Simulation summary

ordered Cs0.4Li0.6At (C2/m)
functional: HSE
cell parameter a: 17.27 Å
b-axis lattice constant: 4.863 Å
c-axis lattice parameter: 11.33 Å
calculated density: 5.158 g/cm3
mean NN distance: 3.087 Å
angle between the a and c axes of the conventional cell: 115.2 degrees

Ti2AlN (titanium aluminum nitride) (R-3m)
functional: GGA-PBEsol
cell parameter a: 2.960 Å
c-axis lattice parameter: 20.52 Å
calculated density: 4.373 g/cm3
mean NN distance: 2.256 Å
observed: Ti2AlN (H phase, P63/mmc): density 4.31 g/cm³ (298 K, from X-ray lattice parameters)

Ta2NbVS8 (tantalum niobium vanadium sulfide) (Pmm2)
functional: r2SCAN+D3(BJ)
cell parameter a: 3.298 Å
b-axis lattice constant: 12.23 Å
c-axis lattice parameter: 5.715 Å
calculated density: 5.491 g/cm3
mean NN distance: 2.436 Å

Zn2ScGa3O8 (zinc scandium gallium oxide) (R-3m)
functional: HSE
cell parameter a: 5.939 Å
c-axis lattice parameter: 14.76 Å
calculated density: 5.666 g/cm3
mean NN distance: 1.992 Å

ZrTi2S5Se (P3m1)
functional: r2SCAN+rVV10
cell parameter a: 3.528 Å
c-axis lattice parameter: 17.51 Å
calculated density: 3.750 g/cm3
mean NN distance: 2.485 Å

intermetallic Nb2Pt3 (Immm)
functional: r²SCAN
cell parameter a: 2.798 Å
b-axis lattice constant: 4.015 Å
c-axis lattice parameter: 14.29 Å
calculated density: 15.95 g/cm3
mean NN distance: 2.775 Å

Zr4Mo4Al3Ga (Amm2), -1.2% biaxial strain in the (001) plane
functional: r²SCAN
cell parameter a: 5.337 Å
b-axis lattice constant: 5.338 Å
c-axis lattice parameter: 15.01 Å
calculated density: 6.986 g/cm3
mean NN distance: 2.714 Å
min. Ga–1NN distance: 2.717 Å

Al2Ga4N4SbP (Cm), +1.5% biaxial strain in the (100) plane
functional: r²SCAN
cell parameter a: 5.969 Å
b-axis lattice constant: 10.53 Å
c-axis lattice parameter: 6.077 Å
calculated density: 5.007 g/cm3
mean NN distance: 2.039 Å
min. N–1NN distance: 1.924 Å

TaIr5 (Cmmm), -0.75% biaxial strain in the (001) plane
functional: r²SCAN
cell parameter a: 3.854 Å
b-axis lattice constant: 11.56 Å
c-axis lattice parameter: 3.915 Å
calculated density: 21.75 g/cm3
mean NN distance: 2.693 Å
min. Ta–1NN distance: 2.688 Å

LaNiSb (lanthanum nickel antimonide) (F-43m)
functional: r²SCAN
cell parameter a: 6.599 Å
calculated density: 7.382 g/cm3
mean NN distance: 2.857 Å

VAg2PO6 (C2/m), +1% biaxial strain in the (010) plane
functional: r²SCAN
cell parameter a: 12.46 Å
b-axis lattice constant: 6.221 Å
c-axis lattice parameter: 6.396 Å
calculated density: 5.276 g/cm3
mean NN distance: 1.713 Å
min. V–1NN distance: 1.624 Å
observed: VAg2PO6 (C2/m): a = 12.431, b = 6.298, c = 6.3 Å (single crystal, single-crystal X-ray diffraction, on the paper's own axes)

Al3GaP2Sb2 (P-4m2), +1% uniaxial strain along [001]
functional: r²SCAN
cell parameter a: 4.107 Å
c-axis lattice parameter: 11.67 Å
calculated density: 3.847 g/cm3
mean NN distance: 2.495 Å
min. P–1NN distance: 2.427 Å
longest P–X distance (X = first-shell neighbor): 2.433 Å

wurtzite MgSe (P63mc), +1.2% biaxial strain in the (11-20) plane
functional: r²SCAN
cell parameter a: 4.242 Å
c-axis lattice parameter: 6.887 Å
calculated density: 3.234 g/cm3
mean NN distance: 2.577 Å
min. Se–1NN distance: 2.577 Å
longest Se–X distance (X = first-shell neighbor): 2.592 Å
observed: unstrained MgSe (cubic): density 4.2 g/cm³; unstrained MgSe (hexagonal, P63mc): a = 4.145, c = 6.723 Å

Zn4RbP2As (P4/mmm)
functional: HSE
cell parameter a: 4.110 Å
c-axis lattice parameter: 10.33 Å
calculated density: 4.603 g/cm3
mean NN distance: 2.602 Å

Zr4C2TeSe (P-6m2)
functional: r²SCAN
cell parameter a: 3.521 Å
c-axis lattice parameter: 12.93 Å
calculated density: 7.120 g/cm3
mean NN distance: 2.486 Å

ZrAl2 (P6/mmm)
functional: r²SCAN
cell parameter a: 4.404 Å
c-axis lattice parameter: 3.203 Å
calculated density: 4.481 g/cm3
mean NN distance: 2.697 Å
Zr–neighbour distance averaged over the 14 closest atoms: 3.033 Å
observed: ZrAl2 (P63/mmc): density 4.561 g/cm³ (X-ray density)

intermetallic Co2PtNi (I4/mmm)
functional: r²SCAN
cell parameter a: 3.592 Å
c-axis lattice parameter: 7.464 Å
calculated density: 12.81 g/cm3
mean NN distance: 2.540 Å
min. Ni–1NN distance: 2.540 Å
longest Ni–X distance (X = first-shell neighbor): 2.590 Å

intermetallic Ca2Pt2Cd (C2/m)
functional: r²SCAN
cell parameter a: 7.368 Å
b-axis lattice constant: 8.520 Å
c-axis lattice parameter: 4.444 Å
calculated density: 8.691 g/cm3
mean NN distance: 2.815 Å
Ca–neighbour distance averaged over the 15 closest atoms: 3.370 Å

CdPb6STe6 (R3m), -0.75% biaxial strain in the (0001) plane
functional: HSE
cell parameter a: 4.475 Å
c-axis lattice parameter: 77.72 Å
calculated density: 7.957 g/cm3
mean NN distance: 3.149 Å
min. Pb–1NN distance: 3.024 Å
longest Pb–X distance (X = first-shell neighbor): 3.247 Å

Pt2TaSSe5 (P3m1), -0.8% biaxial strain in the (0001) plane
functional: r2SCAN+D3(BJ)
cell parameter a: 3.585 Å
c-axis lattice parameter: 17.26 Å
calculated density: 8.627 g/cm3
mean NN distance: 2.507 Å
min. Se–1NN distance: 2.478 Å
longest Se–X distance (X = first-shell neighbor): 2.611 Å

AlGa2P2As (Cm), +1.6% uniaxial strain along [100]
functional: r²SCAN
cell parameter a: 20.64 Å
b-axis lattice constant: 3.895 Å
c-axis lattice parameter: 6.781 Å
calculated density: 3.936 g/cm3
mean NN distance: 2.385 Å
min. Al–1NN distance: 2.364 Å

ordered ZnS0.25Te0.75 (P3m1)
functional: r²SCAN
cell parameter a: 4.199 Å
c-axis lattice parameter: 13.77 Å
calculated density: 5.342 g/cm3
mean NN distance: 2.527 Å

K3Ta2BiO9 (potassium tantalum bismuth oxide) (P-3m1)
functional: HSE
cell parameter a: 5.703 Å
c-axis lattice parameter: 6.990 Å
calculated density: 7.020 g/cm3
mean NN distance: 2.162 Å

AgBi3S6 (P-1), -1.6% uniaxial strain along [010]
functional: r²SCAN
cell parameter a: 4.273 Å
b-axis lattice constant: 6.841 Å
c-axis lattice parameter: 8.813 Å
calculated density: 6.211 g/cm3
mean NN distance: 2.573 Å
min. S–1NN distance: 2.389 Å

GaAl2N3 (gallium aluminum nitride) (Imm2), at 3 GPa
functional: r²SCAN
cell parameter a: 3.107 Å
b-axis lattice constant: 9.320 Å
c-axis lattice parameter: 4.389 Å
calculated density: 4.331 g/cm3
mean NN distance: 1.888 Å
min. N–1NN distance: 1.875 Å

AuCa2O2Br (R-3m)
functional: r²SCAN
cell parameter a: 3.797 Å
c-axis lattice parameter: 28.59 Å
calculated density: 5.429 g/cm3
mean NN distance: 2.278 Å
min. O–1NN distance: 2.013 Å
longest O–X distance (X = first-shell neighbor): 2.259 Å

MgHg2Te3 (Cmc21)
functional: r²SCAN
cell parameter a: 13.83 Å
b-axis lattice constant: 7.989 Å
c-axis lattice parameter: 7.587 Å
calculated density: 6.405 g/cm3
mean NN distance: 2.812 Å

intermetallic Pd4AuIn (C2/m), at 9 GPa
functional: r²SCAN
cell parameter a: 8.788 Å
b-axis lattice constant: 3.881 Å
c-axis lattice parameter: 5.660 Å
calculated density: 13.36 g/cm3
mean NN distance: 2.767 Å
min. In–1NN distance: 2.765 Å

MoAs2 (molybdenum arsenide) (C2/m)
functional: r²SCAN
cell parameter a: 9.071 Å
b-axis lattice constant: 3.325 Å
c-axis lattice parameter: 7.740 Å
calculated density: 8.023 g/cm3
mean NN distance: 2.544 Å
angle between the a and c axes of the conventional cell: 119.4 degrees
observed: a = 9.07, b = 3.3, c = 7.73 Å (powder, X-ray diffraction, on the paper's own axes)

CuAlCl4 (copper aluminum chloride) (I-4)
functional: HSE
remark: doubtful: two programs disagree under PBEsol
cell parameter a: 5.737 Å

intermetallic Nb2MoRu9 (P-3m1)
functional: r²SCAN
cell parameter a: 5.455 Å
c-axis lattice parameter: 6.681 Å
calculated density: 11.49 g/cm3
mean NN distance: 2.704 Å

Mn2RhB2 (manganese rhodium boride) (Cmmm)
functional: r²SCAN
cell parameter a: 2.976 Å
b-axis lattice constant: 10.94 Å
c-axis lattice parameter: 3.075 Å
calculated density: 7.774 g/cm3
mean NN distance: 2.057 Å
min. Rh–1NN distance: 2.253 Å